Calculated properties

- LuCuNI [P3m1]: DFT (PBE) atomic volume 21 Å³ per atom
- HfSn3O8 [P2/m], (001) in-plane biaxial strain of +1.2%: PET-MAD-S 1.6 (machine-learned potential) atomic volume 12 Å³ per atom
- NbNi3 [Pmmn], -3% biaxial strain in the (001) plane: DFT (r2SCAN) atomic volume 12 Å³ per atom; vs observed: unstrained NbNi3 (Pmmn): volume = 12.44 Å³/atom (diffraction)
- cobalt monogermanide [F-43m]: MACE-MPA-0 (machine-learned potential) atomic volume 19 Å³ per atom
- CuFeSe2 [P3m1]: PET-OMat-S (machine-learned potential) atomic volume 21 Å³ per atom; vs observed: CuFeSe2 (P-42c): volume = 21.12 Å³/atom (diffraction)
- CdZnS2 [P3m1]: Stillinger-Weber (force field) atomic volume 22 Å³ per atom
- iron monoantimonide [P6_3/mmc], AFM stacking of FM (10-10) layers: DFT (PBE) atomic volume 18 Å³ per atom
- AgCuO [Cmme]: DFT (LDA) (remark: doubtful: it relaxed to a cell whose proportions differ from the given one's by over 8%) atomic volume 14 Å³ per atom
- altaite (lead telluride), uniaxially strained by +1.5% along [111]: DFT (PBE) atomic volume 36 Å³ per atom; vs observed: unstrained PbTe (Fm-3m): volume = 33.36 Å³/atom (120 K, diffraction)
- GeSn3O8 [Pmmm]: DFT (PBEsol) atomic volume 10 Å³ per atom
- zinc blende aluminum phosphide [F-43m]: DFT (r2SCAN) atomic volume 20 Å³ per atom
- In3Al4P3As4 [R3m]: PBE+D3(BJ) atomic volume 24 Å³ per atom
- orthorhombic Cu2GeSe3 [Imm2], -0.5% biaxial strain in the (001) plane: DFT (PBE) atomic volume 22 Å³ per atom; vs observed: unstrained Cu2GeSe3 (Cc): volume = 21.48 Å³/atom (293 K, diffraction)
- CoNi3Ge2Si2 [Pmm2], uniaxially strained by -3.6% along [010]: PET-OMat-S (machine-learned potential) atomic volume 12 Å³ per atom
- GaBPSb [R3m]: MACE-MPA-0 (machine-learned potential) atomic volume 19 Å³ per atom
- Hf2GeO6 [Immm]: DFT (PBE) atomic volume 11 Å³ per atom
- BaCaCd2O4 [P4/mmm]: MACE-MPA-0 (machine-learned potential) atomic volume 17 Å³ per atom
- monoclinic NaOH [P21/m], -1.6% uniaxial strain along [001]: DFT (PBE) atomic volume 11 Å³ per atom; vs observed: unstrained NaOH (P21/m): volume = 10.98 Å³/atom (diffraction)
- Cs2KInI6 [Fm-3m], (001) in-plane biaxial strain of +2.4%: MACE-MPA-0 (machine-learned potential) atomic volume 53 Å³ per atom
- Cu2GaAlSe4 [I-4], uniaxially strained by -1.5% along [001]: MACE-MPA-0 (machine-learned potential) atomic volume 22 Å³ per atom
- Se [P3121]: DFT (PBE) (remark: doubtful: it relaxed to a cell whose proportions differ from the given one's by over 8%) atomic volume 30 Å³ per atom; vs observed: volume = 27.26 Å³/atom (diffraction)
- dinickel silicide [Fm-3m]: DFT (r2SCAN) atomic volume 12 Å³ per atom; vs observed: Ni2Si (P63/mmc): volume = 10.22 Å³/atom (diffraction)
- Ga2AlAs3 [P3m1], uniaxially strained by +1% along [11-20]: MACE-MPA-0 (machine-learned potential) atomic volume 24 Å³ per atom
- AsPN2I4 [Cm]: PBE+D3(BJ) atomic volume 34 Å³ per atom
- theta-alumina, uniaxially strained by -0.5% along [010]: PET-OMAD-S (machine-learned potential) atomic volume 9 Å³ per atom; vs observed: unstrained Al2O3 (C2/m): volume = 9.37 Å³/atom (diffraction)
- Ni3Cu [Cmmm]: EAM (force field) atomic volume 12 Å³ per atom
- NbMnP [Pnma], uniaxially strained by -2% along [010]: MACE-MPA-0 (machine-learned potential) atomic volume 13 Å³ per atom
- Ti5NbC3N3 [Cm]: PET-OMat-S (machine-learned potential) atomic volume 10 Å³ per atom
- InGa2AlSe6 [R3], (0001) in-plane biaxial strain of -1.6%: DFT (PBEsol) atomic volume 22 Å³ per atom
- YNdO3 [P3m1]: PET-OMat-S (machine-learned potential) atomic volume 15 Å³ per atom
- GaAlBi2 [P-4m2], uniaxially strained by -1% along [001]: PET-OMat-S+D3(BJ) (machine-learned potential) atomic volume 32 Å³ per atom
- rock salt lead sulfide: vdW-DF2 atomic volume 30 Å³ per atom; vs observed: volume = 25.98 Å³/atom (200 K, diffraction)